Computed values

According to PBEsol, a (001) slab of Ag (12.4-Å-thick slab) has a DOS near E<sub>F</sub> (about ±0.2 eV) of 0.275 states/eV per atom.
According to r²SCAN, a slab cut parallel to the (110) plane of CoNiAl<sub>2</sub> (roughly 10 angstroms thick) has a DOS near E<sub>F</sub> (about ±0.2 eV) of 0.441 states/eV per atom, a spin polarization around the Fermi energy of 13.19 % and a maximum local spin moment of 1.073 Bohr magnetons.
Experiment gives SiO2 (α-tridymite) a formation enthalpy of -909.06 kJ/mol (298 K). At the PBE level, SiO2 (P6222) shows an E<sub>f</sub> of -2.68 eV per atom.
According to PBE, a (010) slab of Sc<sub>2</sub>Se<sub>3</sub> (Pnma) (7.6-Å-thick slab) has an ionization potential of 6.15 eV.
According to PET-OMat-S (machine-learned potential), TiMoRe<sub>2</sub> (Fm-3m) has an E<sub>f</sub> of -0.30 eV per atom.
At the HSE06 level, ordered Mg<sub>0.5</sub>Cd<sub>0.5</sub>Se (R3m) shows a theoretical bandgap of 2.34 eV.
According to PBEsol, a (10-10) slab of hcp Cd (12.7-Å-thick slab) has a mean nearest-neighbour (NN) spacing of 2.933 angstrom, a film thickness measured between the outermost atomic centers of 10.65 angstrom and a closest atom–atom distance of 2.933 angstrom.
At the HSE06 level, a 2D sheet of ordered GeTe<sub>0.25</sub>Se<sub>0.75</sub> (remark: doubtful: it includes the strain energy of another functional's geometry) shows an alloy formation energy referenced to the corresponding GeSe and GeTe sheets of 6.352 meV/atom.
In the lab, undoped InF3 (R-3c) shows a band gap of 8.2 eV. According to PBE, a neutral interstitial O atom (O<sub>i</sub>) in InF<sub>3</sub> (R-3c) (32 atoms/cell) has a theoretical widest band gap in the vicinity of the Fermi level of 2.403 eV and a theoretical highest occupied to lowest unoccupied eigenvalue gap of 2.403 eV.
According to rSCAN, the (11-20) surface of ZrSiC2 (R3m) (9.9 Å film) (remark: doubtful: it includes the strain energy of another functional's geometry) has a surface energy of 1.25 J/m^2.
According to GFN1-xTB (tight binding), ordered AlP<sub>0.5</sub>As<sub>0.5</sub> (Cm) has a K<sub>0</sub> of 69 GPa.
When La2NiO4 (Cmce) is measured, the volume is 13.47 Å³/atom (diffraction). At the PET-OMat-S (machine-learned potential) level, La<sub>2</sub>NiO<sub>4</sub> (Fmmm) shows an atomic volume of 14.7 Å³/atom.
According to LDA, a neutral Ag vacancy defect (VAg) in Ag<sub>3</sub>Cd (P6<sub>3</sub>/mmc) (silver-rich, 24 atoms/cell) (remark: doubtful: it includes the strain energy of another functional's geometry) has a formation energy E<sub>f</sub> of 0.94 eV.
At the AM05 level, Li<sub>2</sub>GeSeS<sub>2</sub> (Cc) (remark: doubtful) shows a m<sub>e</sub>* of 0.56 m0.
According to r²SCAN, an Y atom occupying a Zr lattice site (YZr) in ordered Hf<sub>0.5</sub>Zr<sub>0.5</sub>C (R-3m) (biaxial ε<sub>∥</sub> = +1% in (0001) ({111} in cubic indices), 1/8 substitution) has a DOS near E<sub>F</sub> (about ±0.4 eV) of 0.151 states/eV per atom.
According to PET-OMat-S (machine-learned potential), the (11-20) surface of GaAlNAs (P3m1) (3.6 Å film) has a surface energy of 0.07 J/m^2.
At the r²SCAN level, a (010) slab of Al<sub>3</sub>P<sub>2</sub>As (Imm2) (5.9-Å-thick slab) shows a CBM depth below vacuum of 5.03 eV.
According to revPBE, a neutral Cs vacancy in hexagonal CsNiF3 (P63/mmc) (30-atom cell) has a total magnetic moment per cell of 13 Bohr magnetons and a maximum local spin moment of 1.735 Bohr magnetons.
According to PBE, the (110) surface of chalcopyrite CuGaSe2 (I-42d) (6.0 Å film) has a surface energy of 0.31 J/m^2.
At the r²SCAN level, a neutral S vacancy defect (VS) (site 1 of 5) in ordered Cd<sub>0.8</sub>Hg<sub>0.2</sub>S (Cm) (30 atoms/cell) shows a theoretical widest band gap in the vicinity of the Fermi level of 1.093 eV and a theoretical highest occupied to lowest unoccupied eigenvalue gap of 1.093 eV.
According to PBEsol, a (10-10) slab of MnPdTe<sub>2</sub> (P-3m1) (10.7-Å-thick slab) has a DOS near E<sub>F</sub> (about ±0.2 eV) of 0.533 states/eV per atom, a spin polarization around the Fermi energy of 15.09 % and a maximum local spin moment of 3.773 Bohr magnetons.
According to PBEsol, a neutral Ti vacancy (site 2 of 2) in HfNbTi2O8 (Cmm2) (24-atom cell, from the pure elements) has a formation energy E<sub>f</sub> of 9.33 eV.
According to PBEsol, a slab cut parallel to the (001) plane of MnAlGe (roughly 12 angstroms thick) has a DOS near E<sub>F</sub> (about ±0.2 eV) of 0.517 states/eV per atom, a spin polarization around the Fermi energy of -8.04 % and a maximum local spin moment of 1.970 Bohr magnetons.
At the PBE level, a (100) slab of NbWCr<sub>2</sub>N<sub>2</sub> (P4/nmm) (7.5-Å-thick slab) (remark: doubtful) shows a mean nearest-neighbour (NN) spacing of 2.001 angstrom, a film thickness measured between the outermost atomic centers of 6.463 angstrom and a closest atom–atom distance of 1.851 angstrom.